{"compound": "Bi₂SeTe₂", "system": "isolated sheet, -1% in-plane uniaxial strain perpendicular to the shortest lattice vector", "method": "PBEsol", "remark": "doubtful", "electron affinity χ [eV]": 4.96}
{"compound": "CdZn₂O₃", "space_group": "Cmc2₁, no. 36", "system": "ε_biax = +1% in the (001) plane", "method": "MACE-MPA-0 (machine-learned potential)", "cell volume per atom [Å^3/atom]": 13.9}
{"compound": "In3GaAs4", "space_group": "R3m", "system": "+1.6% biaxial strain in the (0001) plane", "method": "MACE-MPA-0 (machine-learned potential)", "cell volume per atom [Å^3/atom]": 28.9}
{"compound": "ZrTi₂Si₂Ge", "space_group": "Cmmm, no. 65", "system": "at a pressure of 5 GPa", "method": "PBE", "cell length a [Å]": 3.727, "unit-cell edge length b [Å]": 4.445, "c-axis length [Å]": 11.35, "ρ_calc [g cm⁻³]": 5.577, "average distance from each atom to its closest neighbor [Å]": 2.611, "shortest Zr–X distance (X in the first shell) [Å]": 2.745}
{"compound": "Y₃InC", "space_group": "Pm3̄m, no. 221", "method": "r2SCAN", "calculated band gap [eV]": 0.00}
{"compound": "CaTa₂O₆", "space_group": "Fm3̄m, no. 225", "method": "SevenNet-0 (machine-learned potential)", "bulk modulus [GPa]": 203}
{"compound": "TaNb2P3", "space_group": "Imm2", "system": "+0.75% shear strain between [010] and [100]", "method": "PBEsol", "strain energy Es [meV per atom]": 0.550, "shear stress σs [GPa]": 1.520}
{"compound": "YSc₂Al₂N₅", "space_group": "Imm2, no. 44", "method": "PBEsol", "remark": "doubtful: it includes the strain energy of another functional's geometry", "heat of formation [eV/atom]": -1.55}
{"compound": "CO₂", "space_group": "P3₁21, no. 152", "method": "PBEsol", "calculated minimum vertical band gap [eV]": 6.267}
{"compound": "WSeTe", "space_group": "P6₃mc, no. 186", "system": "ε_biax = +0.75% in the (0001) plane", "method": "PET-OMat-S+D3(BJ) (machine-learned potential)", "strain energy Es [meV per atom]": 1.467, "⟨σ∥⟩ (tension positive) [GPa]": 1.406}
{"compound": "HfI₄", "space_group": "P2/c, no. 13", "method": "PBE+D3(BJ)", "cell volume per atom [Å^3/atom]": 39.8, "expt.": "HfI4 (C2/c): volume 40.23 Å³/atom (diffraction)"}
{"compound": "AlW₂Mo₃", "space_group": "Pm, no. 6", "method": "r2SCAN", "shortest Mo–X distance (X in the first shell) [Å]": 2.686, "d_max from Mo to its first coordination shell [Å]": 3.253}
{"compound": "defect chalcopyrite ZnIn₂Te₄", "method": "PBEsol", "calculated band gap [eV]": 0.84, "expt.": "band gap 1.4 eV (roughly, a direct gap, at an unstated temperature, by optical absorption)"}
{"compound": "CdZnSe₂", "space_group": "R3m, no. 160", "system": "ε_biax = -1% in the (0001) plane", "method": "vdW-DF-cx", "remark": "without LO-TO splitting", "highest-frequency Γ mode without LO–TO splitting [cm⁻¹]": 227}
{"compound": "NiAs-type CrSb", "space_group": "P63/mmc", "system": "+1% uniaxial strain along [11-20]", "method": "LDA", "DOS near EF (about ±0.2 eV) [states/eV per atom]": 0.582, "average electron speed at the Fermi level [10⁵ m/s]": 4.548, "spin polarization near the Fermi level [%]": 29.43, "max. atomic spin moment ms [μ_B]": 2.993, "expt.": "unstrained CrSb (hexagonal, P63/mmc): ordered moment 2.7 μB (for Cr, neutron diffraction)"}
{"compound": "NaLa2FeO6", "space_group": "R-3", "method": "SevenNet-0 (machine-learned potential)", "lowest ω_opt(Γ) (< 0 if imaginary) [cm⁻¹]": 88.11}
{"compound": "Cr₃GaB₄", "space_group": "Pmmm, no. 47", "method": "PBE", "cell volume per atom [Å^3/atom]": 8.8}
{"compound": "Ca4InBi", "space_group": "P4mm", "method": "r2SCAN", "ρ_calc [g cm⁻³]": 3.951, "average distance from each atom to its closest neighbor [Å]": 3.254, "cell length a [Å]": 4.878, "c-axis length [Å]": 8.550, "average In-site bond length (9 nearest neighbors) [Å]": 3.394}
{"compound": "fluorite-type CoSi₂", "system": "uniaxially strained by +2.4% along [111]", "method": "CHGNet 0.3.0 (machine-learned potential)", "strain energy Es [meV per atom]": 1.998, "axial stress under uniaxial loading (tensile positive) [GPa]": 2.131}
{"compound": "6H-ZnS", "space_group": "P6₃mc, no. 186", "system": "ε_biax = +0.8% in the (0001) plane", "method": "HSE06@PBE", "calculated minimum vertical band gap [eV]": 3.343, "expt.": "unstrained ZnS (6H, P63mc): band gap 3.84 eV"}
{"compound": "GeTaCSn", "space_group": "Pmm2", "method": "optB88-vdW", "DOS near EF (about ±0.2 eV) [states/eV per atom]": 0.605, "average electron speed at the Fermi level [10⁵ m/s]": 4.555}
{"compound": "Pt₂PAsSe₆", "space_group": "Cm, no. 8", "system": "cell parameters taken from Ni₂PAsSe₆", "method": "rev-vdW-DF2", "average distance from each atom to its closest neighbor [Å]": 2.409, "average Pt-site bond length (6 nearest neighbors) [Å]": 2.541}
{"compound": "MgLa₂O₄", "space_group": "I4/mmm, no. 139", "method": "r2SCAN", "cell volume per atom [Å^3/atom]": 13.5}
{"compound": "CaC2-type LuC₂", "space_group": "I4/mmm, no. 139", "method": "LDA", "DOS near EF (about ±0.2 eV) [states/eV per atom]": 0.227, "average electron speed at the Fermi level [10⁵ m/s]": 10.24}
{"compound": "rock-salt SrS", "space_group": "Fm-3m", "system": "+2% uniaxial strain along [001]", "method": "HSE03", "calculated band gap [eV]": 3.25, "expt.": "unstrained SrS (Fm-3m): band gap 4.1 eV"}
{"compound": "NaNbO₃", "space_group": "P4/mbm, no. 127", "system": "at a pressure of 8 GPa", "method": "LDA", "cell length a [Å]": 5.299, "c-axis length [Å]": 3.894, "ρ_calc [g cm⁻³]": 4.977, "average distance from each atom to its closest neighbor [Å]": 2.030, "average Nb-site bond length (6 nearest neighbors) [Å]": 1.946, "expt.": "NaNbO3 (natroniobite) at ambient pressure: density 4.4 g/cm³ (natural mineral, specific gravity); NaNbO3 (phase II, tetragonal, P4/mbm) at ambient pressure: a = 5.564, c = 3.943 Å (873 K)"}
{"compound": "Ca₂Ge", "space_group": "P6₃/mmc, no. 194", "system": "at a pressure of 4 GPa", "method": "PBEsol", "DOS near EF (about ±0.2 eV) [states/eV per atom]": 0.084}
{"compound": "GaFeO₃", "space_group": "R3̄, no. 148", "method": "PBEsol", "cell volume per atom [Å^3/atom]": 9.9}
{"compound": "K₂Zn₃P₂Br₂", "space_group": "Ima2, no. 46", "method": "RPBE", "calculated minimum vertical band gap [eV]": 2.554}
{"compound": "NiFe", "space_group": "Pm-3m", "method": "PBE", "cell volume per atom [Å^3/atom]": 11.6, "expt.": "NiFe (P4/mmm): volume 11.49 Å³/atom (diffraction)"}
{"compound": "ZrS₃", "space_group": "P2₁/m, no. 11", "method": "GFN1-xTB (tight binding)", "remark": "doubtful: it relaxed to a cell whose proportions differ from the given one's by over 8%", "cell volume per atom [Å^3/atom]": 18.9}
{"compound": "WCrO₄", "space_group": "P4̄2₁m, no. 113", "system": "ε_biax = +3% in the (110) plane", "method": "PBEsol", "cell volume per atom [Å^3/atom]": 10.6}